DFT results

Crystal & Space group & System & Functional & Remark & Result & lab value \\
\hline
Hg$_3$MgS$_4$ & P3m1, no. 156 & - & PBEsol0 & - & calculated minimum direct band gap 1.562 eV & - \\
InYN$_2$ & I$\bar{4}$2d, no. 122 & - & LDA & - & calculated energy band gap 1.41 eV & - \\
Ga2Al5P4Bi3 & R3m & - & GGA-PBEsol & - & V/N 24.8 A^3/atom & - \\
Pb6S3SeTe2 & C2/m & +1.8% shear strain between [010] and [100] & HSE06 & - & mean nearest-neighbor separation 3.013 Å; shortest Te nearest-neighbour distance 3.175 Å; distance from Te to its farthest first-shell neighbor 3.253 Å & - \\
SnBa$_4$SiS$_8$ & Pm, no. 6 & - & r2SCAN+SOC & - & calculated energy band gap 2.88 eV & - \\
TiTaSi$_4$ & Cm, no. 8 & - & WC & - & calculated energy band gap 0.00 eV & - \\
Sn$_3$CuBa & I4mm, no. 107 & - & PET-OMat-S (machine-learned potential) & - & wavenumber of the lowest-lying optical phonon at the Brillouin zone centre (negative if imaginary) 60.63 1/cm & - \\
Al$_4$NiCo$_3$ & Im$\bar{3}$m, no. 229 & - & r²SCAN & - & wavenumber of the lowest-lying optical phonon at the Brillouin zone centre (negative if imaginary) 171.9 1/cm & - \\
Al$_2$CrMn$_3$B$_4$ & Cm, no. 8 & - & GGA-PBEsol & - & heat of formation -0.53 eV/atom & - \\
Be$_2$Cd$_2$S$_3$Se & Amm2, no. 38 & external pressure of 2.5 GPa & CAM-B3LYP & - & calculated minimum direct band gap 5.365 eV & - \\
VScF$_6$ & Fm$\bar{3}$m, no. 225 & - & GGA-PBEsol & - & average DOS within approximately ±0.4 eV of the Fermi level 0.487 states/eV per atom; electron spin polarization in an energy window around E$_F$ 100 %; modulus of rigidity (Hill average) 46.36 GPa; E$_{VRH}$ 121.3 GPa; highest zone-center phonon frequency of the computed cell 641.1 1/cm; maximum site-projected spin moment 1.587 Bohr magnetons & - \\
YScN$_2$ & P4/nmm, no. 129 & - & LMBJ & doubtful & m$_e$* 0.32 m₀ & - \\
LiTaSe3 & R3c & - & GGA-PBEsol & - & elastic stiffness constant C$_{33}$ 94.89 GPa; elastic stiffness constant C$_{44}$ 15.96 GPa; Poisson's ratio (Voigt–Reuss–Hill average) 0.315; isotropic aggregate V$_P$ 3.503 km/s; transverse wave speed c$_T$ in a polycrystalline solid 1.822 km/s; elastic-constant Debye temperature T$_D$ 218.9 K & - \\
Al$_5$N$_3$PAs & Imm2, no. 44 & - & HLE17 & - & calculated energy band gap 0.44 eV & - \\
Ru2CoAl4 & R-3m & - & GGA-PBEsol & - & heat of formation -0.45 eV/atom & - \\
WMo3Se8 & P-6m2 & +1.5% uniaxial strain along [11-20] & r2SCANh & - & calculated energy band gap 1.39 eV & - \\
Al$_2$InAs$_3$ & Pmn2$_1$, no. 31 & - & PET-OMAD-S (machine-learned potential) & without LO-TO splitting & top zone-centre optical mode 357 1/cm & - \\
Mo$_2$Si$_2$C & P6$_3$/mmc, no. 194 & - & PET-OMAD-S (machine-learned potential) & - & wavenumber of the lowest-lying optical phonon at the Brillouin zone centre (negative if imaginary) 34.14 1/cm & - \\
Hg$_2$Cd$_2$MgSe$_5$ & Imm2, no. 44 & - & r²SCAN & - & V/N 28.6 A^3/atom & - \\
calcium orthostannate & Pbam, no. 55 & -1.5% equibiaxial strain in (001) & r²SCAN & without LO-TO splitting & top zone-centre optical mode 638 1/cm & - \\
Cd$_2$ZnMg$_2$S$_5$ & Imm2, no. 44 & - & r²SCAN & - & average distance from Cd to its 4 nearest neighbors 2.540 Å & - \\
ZnBa$_2$O$_2$ClBr & I4mm, no. 107 & - & LDA & doubtful: it includes the strain energy of another functional's geometry & heat of formation -2.50 eV/atom & - \\
Li$_3$NaH$_4$Se$_4$ & C2, no. 5 & - & optB88-vdW & doubtful: it includes the strain energy of another functional's geometry & excess enthalpy over a mechanical mixture of Cc LiHSe and Cc NaHSe 5.353 meV per atom & - \\
SrTaPt & P4/nmm & - & WC & - & average DOS within approximately ±0.2 eV of the Fermi level 0.773 states/eV per atom & - \\
Zn$_2$CuPd & P4/mmm, no. 123 & - & HLE17 & - & calculated energy band gap 0.00 eV & - \\
indium sulfide & R$\bar{3}$c, no. 167 & +0.5% equibiaxial strain in (10$\bar{1}$0) & GGA-PBEsol & - & V/N 22.1 A^3/atom & unstrained In2S3 (R-3c): volume = 21.83 Å³/atom (diffraction) \\
wolframite-type magnesium molybdate & P2/c, no. 13 & - & HSE06 & - & V/N 10.9 A^3/atom & MgMoO4 (C2/m): volume = 13.23 Å³/atom (293 K, diffraction) \\
YCoSi & P4/nmm & - & r²SCAN & - & lattice parameter a 3.899 Å; c lattice constant 6.844 Å; calculated density 5.616 g/cm³; mean nearest-neighbor separation 2.513 Å; average distance from Si to its 4 nearest neighbors 2.313 Å & - \\
NaScSTe & Cc & - & DD-r2SCANH & - & calculated energy band gap 2.79 eV & - \\
CuRu$_2$W & Fm$\bar{3}$m, no. 225 & - & GGA-PBEsol & - & wavenumber of the lowest-lying optical phonon at the Brillouin zone centre (negative if imaginary) 140.2 1/cm & - \\
BiCdInBr$_6$ & P312, no. 149 & - & r2SCAN+SOC & - & m$_e$* 1.01 m₀ & - \\
AlSc$_2$K$_3$Sb$_3$H$_3$ & R3, no. 146 & in the Rb$_3$Sc$_2$AlSb$_3$H$_3$ lattice & HISS+SOC & - & calculated minimum direct band gap 2.367 eV & - \\